At the DFT-HSE06 level, the (10-10) surface plane of MgFe2 [P6_3/mmc, no. 194] (film thickness 12.4 Å) shows a theoretical VBM–CBM gap of 0.0 eV.
At the HISS level, the (100) surface plane of CaCu2Al2 [I4/mmm, no. 139] (film thickness 8.3 Å) shows a theoretical VBM–CBM gap of 0.0 eV.
At the DFT-r2SCAN level, the (100) surface of Ca3Ag2F8 [P2/m] (13.3 Å film) shows a theoretical VBM–CBM gap of 2.3 eV.
According to DFT-HSE06, the (010) surface plane of HfPd6Zn5 [Cmmm, no. 65] (film thickness 18.1 Å) has a theoretical VBM–CBM gap of 0.0 eV.
According to DFT-r2SCAN, the (110) surface of CuAlGe [F-43m] (8.1 Å film) has a theoretical VBM–CBM gap of 0.0 eV.
At the DFT-HSE06 level, the (100) surface plane of BaAg2In2 [P4/nmm, no. 129] (film thickness 4.8 Å) shows a theoretical VBM–CBM gap of 0.0 eV.
At the WC level, Ta3Mo [Pmma, no. 51] shows a theoretical VBM–CBM gap of 0.0 eV.
According to r2SCAN+SOC, Ca2Ag [Pnma, no. 62] has a theoretical VBM–CBM gap of 0.0 eV.
According to DFT-HSE06, the (11-20) surface of CaAu2AgAl2 [P-3m1] (11.1 Å film) has a theoretical VBM–CBM gap of 0.0 eV.
At the DFT-r2SCAN level, the (010) surface of Sn5Se4 [P21/c] (8.5 Å film) shows a theoretical VBM–CBM gap of 0.0 eV.
According to DFT-HSE06, Zr2VC [P63/mmc] has a theoretical VBM–CBM gap of 0.0 eV.
According to DFT-HSE06, the (100) surface plane of Zr4PtGa [I422, no. 97] (film thickness 6.7 Å) has a theoretical VBM–CBM gap of 0.0 eV.
When bulk YFe2Ge2 (I4/mmm) is measured, the band gap is 0 eV (a metal, no gap). According to DFT-PBEsol, the (100) surface plane of YFe2Ge2 [I4/mmm, no. 139] (film thickness 7.9 Å) has a theoretical VBM–CBM gap of 0.0 eV.
At the DFT-r2SCAN level, Ca2PtRhSi2 [P21/m] shows a theoretical VBM–CBM gap of 0.0 eV.
At the rev-vdW-DF2 level, YHBrI [R3m] shows a theoretical VBM–CBM gap of 3.0 eV.
According to HSE12s, Hf3Ti3CoSb2 [P-62m, no. 189] has a theoretical VBM–CBM gap of 0.0 eV.
According to DFT-HSE06, the (100) surface plane of VNi2Ga [I4/mmm, no. 139] (film thickness 5.9 Å) has a theoretical VBM–CBM gap of 0.0 eV.
According to HISS, HfTaSi [Ima2, no. 46] has a theoretical VBM–CBM gap of 0.0 eV.
At the SOGGA level, ZrSnS2Te2 [Pm, no. 6] shows a theoretical VBM–CBM gap of 0.0 eV.
According to HSE12s, a (100) film of CaVO3 (about 8 Å thick, with S for the outermost O) has a theoretical VBM–CBM gap of 0.0 eV.
According to evGW0@r2SCAN, a 2D slab of LiO2Cl [P4_2/ncm, no. 138] (1 ML) (remark: doubtful) has a theoretical VBM–CBM gap of 7.7 eV.
At the HISS+SOC level, Cs2BaCd2Se4 [C2/m, no. 12] shows a theoretical VBM–CBM gap of 2.6 eV.
At the vdW-DF2 level, the (10-10) surface plane of TaIrRh [P6_3/mmc, no. 194] (film thickness 7.6 Å) shows a theoretical VBM–CBM gap of 0.0 eV.
Experiment gives bulk La2Sb (I4/mmm) a band gap of 0 eV (a metal, no gap). At the DFT (LDA) level, the (101) surface of La2Sb [P4/nmm] (8.2 Å film) shows a theoretical VBM–CBM gap of 0.0 eV.